{"formula": "GaCoLa2Sb", "sg": "P4/mmm", "xc": "optB86b-vdW", "remark": "doubtful: it includes the strain energy of another functional's geometry", "E_form [eV per atom]": -0.72}
{"formula": "stannite ZnCu2SiTe4", "xc": "optB88-vdW", "E_form [eV per atom]": -0.13}
{"formula": "Ti2Y", "sg": "R-3m", "xc": "HSE06", "E_form [eV per atom]": 0.31}
{"formula": "lithium monosilicide", "sg": "P3m1", "experiment": "LiSi (I41/a): formation enthalpy -37 kJ/mol (at 298 K, from hydrogen sorption equilibria)", "xc": "HSE06+D3(BJ)", "remark": "doubtful: it includes the strain energy of another functional's geometry", "E_form [eV per atom]": -0.12}
{"formula": "stannite-type CdCu2GeTe4", "xc": "PET-OMAD-S (machine-learned potential)", "E_form [eV per atom]": -0.12}
{"formula": "ZrZn3", "sg": "Pm-3m", "xc": "PBEsol", "E_form [eV per atom]": -0.27}
{"formula": "Ba2SbAsO6", "sg": "Fm-3m", "xc": "r2SCAN+rVV10", "E_form [eV per atom]": -2.18}
{"formula": "Ti3NbC2", "sg": "Pm", "xc": "HSE06", "E_form [eV per atom]": -0.73}
{"formula": "ordered Zr0.5Ti0.5PdCuAl", "sg": "P-4m2", "xc": "MS-PBEl", "E_form [eV per atom]": -0.64}
{"formula": "RbNaTe", "sg": "P4/nmm", "xc": "HSE06", "E_form [eV per atom]": -1.12}
{"formula": "ordered As2Se0.5S0.5", "sg": "P-1", "xc": "rVV10", "E_form [eV per atom]": -0.04}
{"formula": "Ba2Fe2OS2F2", "sg": "I4/mmm", "xc": "LDA", "remark": "doubtful: it includes the strain energy of another functional's geometry", "E_form [eV per atom]": -2.16}